DFT results

AgCuZnSnSe4 (space group I-4), Hf substituting for Sn, 1 in 4
functional: HSE06
calculated widest gap near the Fermi level: 1.168 eV
calculated gap between filled and empty levels: 1.168 eV
experiment: AgCuZnSnSe4 (alloy, I-4): band gap 1.12 eV (film)

LuAgSn (space group P63mc), (11-20) surface, 9.2 Å film
functional: SOGGA
density of states within about 0.2 eV of the Fermi level: 0.262 states/eV per atom

AgRu(11-20) surface (space group R-3m), 9.5 Å thick layer
functional: r2SCAN
density of states within about 0.2 eV of the Fermi level: 1.354 states/eV per atom

RbNiBr3 (space group P63/mmc), (10-10) surface, 18.8 Å film
functional: optPBE-vdW
remark: not the ground state
electron affinity: 4.34 eV

Rb$_2$AgFeF$_6$ (space group Fm-3m)
functional: revTPSS
remark: not the ground state
largest spin moment on one atom: 4.130 μB

HfTi$_3$C$_2$N$_2$ (space group R3m)
functional: MACE-MPA-0 (machine-learned potential)
lowest optical phonon at the zone centre (negative if imaginary): 117.1 cm⁻¹

Ta$_3$WMo$_2$(110) surface (space group P4/mmm), 6.8 Å thick layer
functional: r2SCAN+rVV10
surface energy: 3.38 J/m²

Sr$_2$MgAu(110) surface (space group P4/mmm), 10.8 Å thick layer
functional: LDA
remark: doubtful: it includes the strain energy of another functional's geometry
surface energy: 0.60 J/m²

HfMoO$_4$(100) surface (space group Cmmm), 6.7 Å thick layer
functional: PBEsol+SOC
density of states within about 0.2 eV of the Fermi level: 0.509 states/eV per atom
largest spin moment on one atom: 0.001 μB

FeCo$_4$Pd$_5$PtCu (space group Pm)
functional: MACE-MPA-0 (machine-learned potential)
bulk modulus: 178 GPa

Ta$_3$VMn$_4$Co$_8$ (space group Pm-3m)
functional: r2SCAN
net moment: 1.50 μB per atom

Nb13Au3 (space group Pmmm), neutral Nb vacancy (site 4 of 6), 32-atom cell
functional: r2SCAN
density of states within about 0.4 eV of the Fermi level: 0.998 states/eV per atom

HfZr4C4 (space group I4/m)
functional: PET-MAD-S 1.6 (machine-learned potential)
elastic constant C44: 113.7 GPa
Poisson's ratio (Hill average): 0.192
longitudinal speed of sound in a polycrystal: 6.719 km/s
transverse speed of sound in a polycrystal: 4.151 km/s
elastic Debye temperature: 559.6 K

SrRhSn(100) surface (space group P4/nmm), 9.0 Å thick layer
functional: PBEsol
work function: 3.17 eV

FeNiZn2 (space group P4/mmm), (110) surface, 3.7 Å film
functional: r2SCAN+rVV10
density of states within about 0.2 eV of the Fermi level: 0.614 states/eV per atom
largest spin moment on one atom: 2.858 μB

Mg$_2$CdZn$_3$S$_6$ (space group P31m)
functional: MACE-MPA-0 (machine-learned potential)
transverse speed of sound in a polycrystal: 2.637 km/s
elastic Debye temperature: 313.3 K

TiNbPdZn (space group P4mm), neutral O interstitial (O$_{i}$), supercell of 32 atoms
functional: HSE06
density of states within about 0.4 eV of the Fermi level: 0.490 states/eV per atom

SrMg$_2$Au(110) surface (space group Cmcm), 12.3 Å thick layer
functional: BEEF-vdW
calculated band gap: 0.00 eV

LaPt$_4$Ag (space group F-43m), substitutional Ni on the Pt site (Ni$_{Pt}$), site fraction 1/16
functional: PBEsol
density of states within about 0.4 eV of the Fermi level: 0.603 states/eV per atom

Sn$_3$Ge$_3$Si$_2$ (space group Pmm2), substitutional As on the Si site (As$_{Si}$) (next to 2 Ge and 2 Sn), site fraction 1/8
functional: vdW-DF-cx
remark: doubtful
substitution energy: -0.02 eV

Al$_2$GeS(110) surface (space group I-42d), 3.9 Å thick layer
functional: LDA
electron affinity: 3.86 eV

Cd$_2$OTe (space group I-42d)
functional: HSE06
density of states within about 0.4 eV of the Fermi level: 0.066 states/eV per atom

CoMg$_4$Zn$_4$ (space group P-6)
functional: r2SCAN
density: 4.722 g/cm³
mean distance to the nearest neighbour: 2.644 Å
lattice constant a: 7.631 Å
lattice constant c: 2.913 Å
mean distance from Zn to its 11 nearest neighbours: 2.847 Å
mean distance from Mg to its 11 nearest neighbours: 2.841 Å

Co3NiAu2Cu2N2 (space group Fmmm)
functional: SevenNet-0 (machine-learned potential)
transverse speed of sound in a polycrystal: 1.854 km/s
elastic Debye temperature: 274.6 K